First-principles data

| Compound | Space group | System | Functional | Remark | top zone-centre optical mode [cm-1] | observed |
|---|---|---|---|---|---|---|
| tetragonal CsRbTe (cesium rubidium telluride) | P4/nmm | - | DFT (PBEsol) | without LO-TO splitting | 82 | - |
| tetragonal CuHg₂InSe₄ (copper mercury indium selenide) | I4̄ | - | DFT (r2SCAN) | without LO-TO splitting | 209 | - |
| tetragonal Ti-V-Sn compound Ti₂VSn | P4/mmm | - | DFT (PBEsol) | without LO-TO splitting | 283 | - |
| tetragonal ordered Sn₀.₂Si₀.₈C | I4̄ | - | DFT (r2SCAN) | without LO-TO splitting | 829 | - |
| In2GaAsSb2 | Imm2 | - | PET-MAD-S 1.6 (machine-learned potential) | without LO-TO splitting | 224 | - |
| monoclinic SnTi₂Ca₂SiO₁₀ | C2 | - | DFT (PBEsol) | without LO-TO splitting | 910 | - |
| rhombohedral ordered Sn₀.₂Ge₀.₈ | R3m | at a pressure of 3 GPa | DFT (PBEsol) | without LO-TO splitting | 287 | - |
| orthorhombic CaRbCsFI₃ | Imm2 | - | PET-MAD-S 1.6 (machine-learned potential) | without LO-TO splitting | 340 | - |
| rhombohedral cesium hexafluoroosmate(V) | R3̄ | under uniaxial strain of +3% in the [11̄00] direction | DFT (r2SCAN) | without LO-TO splitting | 673 | - |
| tetragonal Ti-Zn-Al compound Ti₃ZnAl₂ | P4/mmm | - | MACE-MPA-0 (machine-learned potential) | without LO-TO splitting | 298 | - |
| rhombohedral ordered AlP₀.₇₅As₀.₂₅ | R3̄m | - | DFT (PBEsol) | without LO-TO splitting | 358 | - |
| monoclinic ordered Ga₀.₂₅Al₀.₇₅N | C2/m | - | DFT (PBEsol) | without LO-TO splitting | 717 | - |
| orthorhombic MgCd₂Se₃ (magnesium cadmium selenide) | Cmc2₁ | - | DFT (PBEsol) | without LO-TO splitting | 276 | - |
| zinc-blende BeSe | F-43m | +2.4% biaxial strain in the (111) plane | SevenNet-l3i5 (machine-learned potential) | without LO-TO splitting | 465 | BeSe (F-43m): highest zone-centre phonon 501 cm⁻¹ (film, Raman scattering) |
| W3MoS5Se3 | P3m1 | -0.8% uniaxial strain along [11-20] | GFN1-xTB (tight binding) | doubtful: it relaxed to a cell whose proportions differ from the given one's by over 8%; without LO-TO splitting | 425 | - |
| monoclinic InKSTe | Cc | - | DFT (r2SCAN) | without LO-TO splitting | 334 | - |
| monoclinic KHCl₂ | C2/c | - | r2SCAN+D3(BJ)-ATM | without LO-TO splitting | 961 | - |
| rhombohedral Sb2Te3 | R-3m | +2.4% shear strain between [11-20] and [0001] | DFT (LDA) | without LO-TO splitting | 168 | unstrained Sb2Te3 (rhombohedral, R-3m): highest zone-centre phonon 165 cm⁻¹ (Raman spectroscopy) |
| tetragonal Mg-Hf-Rh compound MgHf₂Rh | P4mm | at a pressure of 6 GPa | DFT (PBEsol) | without LO-TO splitting | 308 | - |
| tetragonal GeSi₂ | I4₁/amd | under uniaxial strain of -2% in the [100] direction | DFT (r2SCAN) | without LO-TO splitting | 501 | - |
| 4H-Ag | P63/mmc | +1% biaxial strain in the (0001) plane | hybrid DFT (HSE06) | without LO-TO splitting | 151 | - |
| Ta2NbWRu2 | Cmmm | at 20 GPa | DFT (r2SCAN) | without LO-TO splitting | 272 | - |
| monoclinic ScYSe₃ (scandium yttrium selenide) | P2₁/m | at the lattice parameters of ScBiSe₃ | DFT (r2SCAN) | without LO-TO splitting | 291 | - |
| cubic Li-Ti-Rh-Pb compound LiTiRhPb | F4̄3m | - | PET-OMAD-S (machine-learned potential) | without LO-TO splitting | 377 | - |
| tetragonal CuGdOSe | P4/nmm | - | MACE-MPA-0 (machine-learned potential) | without LO-TO splitting | 473 | - |
| tetragonal SrSnP (strontium tin phosphide) | P4/nmm | - | DFT (r2SCAN) | without LO-TO splitting | 356 | - |
| orthorhombic CsBrF₂ | Pnnm | under biaxial strain of +1.5% in the (010) plane | DFT (PBEsol) | without LO-TO splitting | 450 | - |
| hexagonal Y-Ni-Zn-Al compound Y₃NiZn₂Al₃ | P6̄2m | - | DFT (PBEsol) | without LO-TO splitting | 303 | - |
| orthorhombic Ga₃InP₃As | Amm2 | under uniaxial strain of -0.5% in the [001] direction | DFT (r2SCAN) | without LO-TO splitting | 364 | - |
| cubic Pt-Zn-In compound PtZnIn | F4̄3m | - | hybrid DFT (HSE06) | without LO-TO splitting | 154 | - |
| tetragonal SrAg₂S₂ (strontium silver sulfide) | I4/mmm | - | DFT (r2SCAN) | without LO-TO splitting | 275 | - |
| orthorhombic Ti-Ta-V-Mn compound Ti₄TaV₃Mn₂ | Amm2 | - | DFT (PBEsol) | without LO-TO splitting | 309 | - |